trigonal NaLi(BF4)2 (P-3m1) was studied in DFT (PBE), where its formation energy equals -2.94 eV per atom.
ReNi2 (P63/mmc) was studied in DFT (r2SCAN), where its density equals 14.54 g/cc, its energy relative to competing phases equals 85 meV atom⁻¹, its cohesive energy Ec equals 5.58 eV per atom and its N(EF) equals 0.81 per eV per atom.
Within r²SCANh, scheelite-type CaMoO4 is found to have a calculated smallest valence-to-conduction band separation at the same k-point of 4.73 eV, a density of 4.30 g/cc and an energy relative to competing phases of -188 meV atom⁻¹. When CaMoO4 (I41/a) is measured, the band gap is 4.5 eV (tetragonal scheelite, single crystal, optical absorption) and the density is 4.35 g/cm³ (tetragonal, 298 K).
monoclinic Na3InThO5 (Cm) (compare: mixture) was studied in PBEsol against the same mixture, where its PBEsol energy relative to the mixture of competing phases equals 62 meV atom⁻¹.
hexagonal LiWN2 (P6_3/mmc) (no spin) was studied in DFT (r2SCAN), where its formation energy equals -0.69 eV per atom.
TiCuAl (Cmcm) was studied in DFT (r2SCAN), where its cell volume per atom equals 14.4 Å³/atom.
NbV2O6 (Pmn21) was studied in PBE+U, where its largest atomic magnetic moment equals 1.18 Bohr magnetons, its magnetisation μ0M equals 0.35 T and its magnitude of the spin polarisation of the Fermi-level density of states equals 100 %.
Within r²SCAN+U, tetragonal He2FeSiF6 (I4/mmm) is found to have a calculated energy band gap of 3.59 eV.
Within DFT (r2SCAN), monoclinic AgRuF7 (Cm) is found to have a largest atomic magnetic moment of 1.54 Bohr magnetons, a magnetisation μ0M of 0.00 T and a min(E_non-FM) − EFM of -2 meV per magnetic atom.
cubic SrMn7O12 (Im-3) was studied in DFT (r2SCAN), where its density equals 5.45 g/cc, its energy relative to competing phases equals -14 meV atom⁻¹, its cohesive energy Ec equals 5.15 eV per atom and its N(EF) equals 0.13 per eV per atom.
Within r²SCAN+rVV10, orthorhombic Cs2La2CoS5 (Cmcm) is found to have a net spin moment of 0.00 μ_B/atom.
Within DFT (r2SCAN), (H3O)H2SO4(HSO4)·H2O (P1) (no spin) is found to have a cell volume per atom of 10.2 Å³/atom. When H4SO5 (P21/c) is measured, the volume is 9.63 Å³/atom (160 K, diffraction).